Calculated properties

When TaOI<sub>3</sub> (C2/m) is calculated with HSE06+D3(BJ), the calculated band gap is 1.80 eV.
In experiments on Nb4GaS8 (cubic lacunar spinel, F-43m) at ambient pressure, the band gap is 0.13 eV (single crystal, 300 K, infrared reflectivity). When lacunar spinel Nb<sub>4</sub>GaS<sub>8</sub> (at a pressure of 8 GPa) is calculated with TM, the calculated band gap is 0.00 eV.
We ran DFT-r2SCAN on Cs<sub>2</sub>NiF<sub>4</sub> (I4/mmm) and found that its calculated band gap is 3.12 eV.
We ran DD-RSH-CAM on C14H18Au2Cl4N2 (C2/m) (+1.5% biaxial strain in the (001) plane, other dimensions held) and found that its calculated band gap is 4.10 eV.
Experimentally, unstrained V3Sb (phase not stated) has a band gap of 0 eV (a metal, no gap). When V<sub>3</sub>Sb (Pm-3n) (cell parameters taken from Nb<sub>3</sub>Sb) is calculated with WC, the calculated band gap is 0.00 eV.
We ran DFT-r2SCAN on Mg<sub>5</sub>HgSe<sub>3</sub>Te<sub>3</sub> (P3m1) and found that its calculated band gap is 1.07 eV.
When Ti2Br5I (Amm2) is calculated with PBEsol+DMFT, the calculated band gap is 0.00 eV.
When Ti<sub>4</sub>CoGa<sub>3</sub> (P4/mmm) is calculated with PBEsol+DMFT, the calculated band gap is 0.00 eV.
We ran AK13 on InYAl2N4 (P3m1) (-3% biaxial strain in the (0001) plane) and found that its calculated band gap is 2.19 eV.
When TaCu<sub>2</sub>Al (P4/mmm) is calculated with DFT-r2SCAN, the calculated band gap is 0.00 eV.
We ran DFT (LDA) on CoRhAs<sub>2</sub> (P2<sub>1</sub>/m) and found that its calculated band gap is 0.00 eV.
We ran B3LYP on C<sub>4</sub>O<sub>2</sub>Se<sub>4</sub> (P2<sub>1</sub>/c) and found that its calculated band gap is 3.84 eV.
In experiments on unstrained CuAlTe2 (I-42d), the band gap is 2.06 eV. When CuAlTe<sub>2</sub> (I-42d) (uniaxially strained by +0.8% along [100]) is calculated with HSE12s, the calculated band gap is 2.33 eV.
We ran DFT-PBEsol on CuAg<sub>5</sub>Sn<sub>2</sub> (Pm) (uniaxially strained by -1% along [001]) and found that its calculated band gap is 0.00 eV.
When titanite-type CaGe2O5 (C2/c) (+2.4% biaxial strain in the (100) plane) is calculated with r²SCAN0, the calculated band gap is 5.20 eV.
We ran PBEsol+D3(BJ) on a sheet of SnHgSe2 and found that its calculated band gap is 0.33 eV.
When WGeO4 (Pnna) (-1% biaxial strain in the (001) plane) is calculated with DFT-HSE06, the calculated band gap is 1.90 eV.
When CuCaAlSe<sub>3</sub> (Cm) is calculated with B3LYP, the calculated band gap is 2.19 eV.
When GeSnSTe (R3m) (under +5.4% shear between [11-20] and [0001]) is calculated with DFT-HSE06, the calculated band gap is 0.51 eV.
We ran PBE0 on YLuO3 (Pnma) (+1.5% biaxial strain in the (100) plane) and found that its calculated band gap is 6.60 eV.
When Pb<sub>2</sub>Hg<sub>2</sub>S<sub>3</sub>Te (Amm2) is calculated with DFT (LDA), the calculated band gap is 0.42 eV.
We ran vdW-DF-C09 on Ca<sub>4</sub>Bi<sub>4</sub>O<sub>8</sub>IBr<sub>3</sub> (Cm) (-1.5% biaxial strain in (010), no Poisson relaxation) and found that its calculated band gap is 3.01 eV.
When ZrTi<sub>3</sub>Pd<sub>4</sub>In<sub>2</sub>Sb<sub>2</sub> (C2) is calculated with DFT-HSE06, the calculated band gap is 0.70 eV.
When InBiSe<sub>2</sub> (R3m) (uniaxially strained by +0.5% along [1-100]) is calculated with DSH (remark: doubtful: the k-points may have missed a band edge, or a crossing of bands), the calculated band gap is 0.60 eV.
When Ru<sub>2</sub>NiCuAl<sub>2</sub> (P4mm) is calculated with WC, the calculated band gap is 0.00 eV.
We ran DFT-HSE06 on Ti<sub>2</sub>ZrMoS<sub>8</sub> (P2/m) (under uniaxial strain of -2.25% in the [100] direction, other dimensions fixed) and found that its calculated band gap is 0.00 eV.
We ran DFT-PBEsol on SrAuAg (C2/m) and found that its calculated band gap is 0.00 eV.
When CH4N2Se (P21212) (at 1 GPa) is calculated with HSE06+D3, the calculated band gap is 3.59 eV.
When V<sub>2</sub>PdAg (P4/mmm) is calculated with r²SCAN+SOC, the calculated band gap is 0.00 eV.
Experiment gives AgAlS2 (chalcopyrite, I-42d) at ambient pressure a band gap of 3.13 eV. When chalcopyrite AgAlS<sub>2</sub> (at a pressure of 3 GPa) is calculated with DFT-r2SCAN, the calculated band gap is 2.65 eV.
We ran DFT (LDA) on Cu<sub>5</sub>BiO<sub>5</sub> (C2/m) and found that its calculated band gap is 0.00 eV.
We ran mBEEF on VW<sub>3</sub>Se<sub>6</sub>Te<sub>2</sub> (P-6m2) and found that its calculated band gap is 0.00 eV.